Computed values

trigonal In3Al2GaP3As3 (P31m, trigonal) by DFT (PBE) → volume 24.9 Å³ per atom
trigonal FeCoNi (P3m1, trigonal) by DFT (PBEsol) → volume 10.7 Å³ per atom
rhombohedral In2S3 (R-3c, rhombohedral) by DFT (PBEsol) → volume 21.9 Å³ per atom [experimental value: volume 21.83 Å³/atom (diffraction)]
cubic Si4GeC3 (P-43m, cubic) by DFT (PBEsol) → volume 12.7 Å³ per atom
trigonal Au3AgIn (P3m1, trigonal) by PET-OMAD-S (machine-learned potential) → volume 19.8 Å³ per atom
Th2Zn (I4/mcm) by PET-MAD-S 1.6 (machine-learned potential) → volume 26.7 Å³ per atom [experimental value: volume 27.33 Å³/atom (diffraction)]
ZnCdCu2F8 (I422) by SevenNet-0 (machine-learned potential) → volume 12.0 Å³ per atom
Na2PtAs2 (Cmcm) by DFT (PBE) → volume 22.9 Å³ per atom
trigonal InGaNAs (P3m1, trigonal) by DFT (PBE) → volume 19.7 Å³ per atom
AlGa7N8 (P3m1) by MACE-MPA-0 (machine-learned potential) → volume 11.6 Å³ per atom
alpha-quartz SiO2 by vdW-DF → volume 12.6 Å³ per atom [experimental value: volume 12.58 Å³/atom (diffraction)]
tetragonal ordered NaTa0.5Nb0.5O3 (P4/mmm, tetragonal) by MACE-MPA-0 (machine-learned potential) → volume 12.8 Å³ per atom